Q: What does r2SCAN+U give for monoclinic NaCu2ScF8 (space group C2/m)?
A: The shear modulus is 29 GPa and the Young's modulus is 74 GPa.

Q: What does DFT (r2SCAN) give for B2 TiCo (spin-restricted)?
A: The shear modulus is 27.4 GPa and the Young's modulus is 78.6 GPa.
As measured, TiCo (Pm-3m) has a shear modulus of 54 GPa and a Young's modulus of 143 GPa.

Task: estimate the r2SCAN+U result for monoclinic Lu4FeSbO10 (space group Pm).
Answer: shear modulus 87 GPa and Young's modulus 222 GPa

Task: estimate the DFT (r2SCAN) result for hexagonal LiCl (space group P6_3/mmc).
Answer: shear modulus 22 GPa and Young's modulus 54 GPa
In experiments on LiCl (NaCl structure, Fm-3m), the Young's modulus is 47.97 GPa (polycrystal, 298 K, Voigt-Reuss-Hill average of single-crystal constants, from single-crystal elastic constants). In experiments on LiCl (rock salt, Fm-3m), the shear modulus is 19.26 GPa (295 K, Hill average of single-crystal constants, ultrasonic pulse).

Task: estimate the r2SCAN+U result for CsV2F6 (space group Imma).
Answer: shear modulus 28 GPa and Young's modulus 72 GPa

Q: What does DFT (r2SCAN) give for tetragonal Fe9BeAl17 (space group I4mm)?
A: The shear modulus is 106 GPa and the Young's modulus is 248 GPa.

Q: What does DFT (r2SCAN) give for Na4CdOF4 (space group P4/mmm)?
A: The shear modulus is 40 GPa and the Young's modulus is 100 GPa.

Q: What does DFT (r2SCAN) give for inverse Heusler Ti2MnAl?
A: The shear modulus is 73 GPa and the Young's modulus is 178 GPa.

Q: What does DFT (r2SCAN) give for rhombohedral NaSrRuTcO6 (space group R3)?
A: The shear modulus is 74 GPa and the Young's modulus is 195 GPa.

Q: What does DFT (r2SCAN) give for monoclinic Na3ZnMn2FeSc3O10 (space group Cm)?
A: The shear modulus is 50 GPa and the Young's modulus is 132 GPa.

Q: What does r2SCAN+rVV10 give for triclinic CaLaThB3N6 (space group P-1)?
A: The shear modulus is 57 GPa and the Young's modulus is 150 GPa.

Task: estimate the DFT (r2SCAN) result for cubic TiW2Mn (space group F-43m).
Answer: shear modulus 95 GPa and Young's modulus 242 GPa

Q: What does DFT (r2SCAN) give for orthorhombic Mo2C?
A: The shear modulus is 155.8 GPa and the Young's modulus is 400 GPa.
In the lab, Mo2C (Pbcn) shows a shear modulus of 139 GPa (ultrasonic pulse-echo) and a Young's modulus of 351 GPa (ultrasonic pulse-echo).

Task: estimate the DFT (r2SCAN) result for BaCu2S2 (space group I41/amd).
Answer: shear modulus 12 GPa and Young's modulus 34 GPa

Task: estimate the DFT (r2SCAN) result for Co8NiPd (space group P4/m).
Answer: shear modulus 78 GPa and Young's modulus 206 GPa

Task: estimate the r2SCAN+rVV10 result for monoclinic Co2Mn3SiO10(OH)2 (space group P2/m).
Answer: shear modulus 158 GPa and Young's modulus 388 GPa

Q: What does DFT (r2SCAN) give for cubic Ba3Os4O12 (space group Im-3m)?
A: The shear modulus is 98.9 GPa and the Young's modulus is 255 GPa.

Task: estimate the DFT (r2SCAN) result for tetragonal HgMnS2 (space group I-42d).
Answer: shear modulus 16 GPa and Young's modulus 44 GPa

Task: estimate the r2SCAN+U result for rhombohedral Ba8Mn3Os4WO24 (space group R-3m).
Answer: shear modulus 74 GPa and Young's modulus 190 GPa

Task: estimate the DFT (r2SCAN) result for tetragonal NbMn4P2 (space group P4_2/mnm).
Answer: shear modulus 92 GPa and Young's modulus 230 GPa

Q: What does r2SCAN+U+rVV10 give for triclinic FeSeCl7 (space group P1)?
A: The shear modulus is 8 GPa and the Young's modulus is 19 GPa.

Task: estimate the DFT (r2SCAN) result for orthorhombic ZnIrMoS4 (space group Imm2).
Answer: shear modulus 44 GPa and Young's modulus 116 GPa

Q: What does DFT (r2SCAN) give for tetragonal Ca2LaSe (space group P4/nmm)?
A: The shear modulus is 19.2 GPa and the Young's modulus is 47.8 GPa.

Q: What does DFT (r2SCAN) give for orthorhombic KAuO2 (space group Cmcm)?
A: The shear modulus is 17 GPa and the Young's modulus is 44 GPa.